Simulation summary

The (110) surface of CuSi2N3 (space group Cmc21) (14.2 Å film) was studied in hybrid DFT (HSE06), where its ionization potential equals 5.51 eV.
The (11-20) surface plane of Hg3S2Te (space group P3m1, trigonal) (8.5 Å slab) was studied in PBE+D3(BJ), where its ionization potential equals 5.13 eV.
The (11-20) surface plane of InAlN2 (space group P3m1, trigonal) (8.3 Å slab) was studied in DFT (r2SCAN), where its ionization potential equals 5.37 eV.
Experimentally, the (110) surface of TiO2 (P42/mnm) has an ionisation energy of 7.67 eV (single crystal, (110) face, UPS work function plus XPS valence-band edge). The (110) surface plane of rutile TiO2 (9.6 Å slab) was studied in PW91, where its ionization potential equals 7.26 eV.
A sheet of WMoS3Se (space group Cm) (2 layers) was studied in DFT (PBE) (remark: doubtful), where its ionization potential equals 5.65 eV.
The (11-20) surface plane of SnGe (space group P3m1, trigonal) (H-terminated 4.3 Å slab) was studied in DFT (PBE), where its ionization potential equals 4.89 eV.
The (100) surface plane of Ga3PAs2 (space group Imm2, orthorhombic) (3.9 Å slab) was studied in DFT (PBE), where its ionization potential equals 5.20 eV.
Within r²SCAN+rVV10, a two-dimensional crystal of SnSSe (space group P63mc, hexagonal) (1 monolayer) (remark: doubtful) is found to have an ionization potential of 6.60 eV.
Within DFT (LDA), the (010) surface plane of SrCaH4 (space group Pmc21, orthorhombic) (20.8 Å slab) is found to have an ionization potential of 4.06 eV.
In experiments on SiO2 (amorphous), the ionisation energy is 9.4 eV. Within DFT (r2SCAN), the (100) surface plane of stishovite (SiO2) (space group P42/mnm, tetragonal) (6.3 Å slab) is found to have an ionization potential of 9.15 eV.
Within DFT (PBEsol), the (001) surface plane of BiSb (space group P2/m, monoclinic) (6.4 Å slab) (remark: doubtful: the k-points may have missed a band edge, or a crossing of bands) is found to have an ionization potential of 3.79 eV.
Within hybrid DFT (HSE06), a two-dimensional crystal of SnGeS2Se2 (remark: doubtful) is found to have an ionization potential of 6.61 eV.